At the r2SCAN+rVV10 level, Sc3SbS6 in P-3, #147 shows a volume of 22.6 Å³/atom.
According to r2SCAN+rVV10, Li4RhH5 in I4/m, #87 has a volume of 7.8 Å³/atom. Experiment gives Li4RhH5 (Cmcm) a volume of 7.78 Å³/atom (diffraction).
According to the study of doping limits (r2SCAN, against HSE06's band edges), Sr3PdO4 in P2/m has a p-type doping limit above the valence-band top of -0.73 eV and a n-type doping limit below the conduction-band bottom of 0.12 eV.
According to HSE06 hybrid DFT, Sb4Si3O12 in I-43d, #220 has a calculated band gap of 5.38 eV.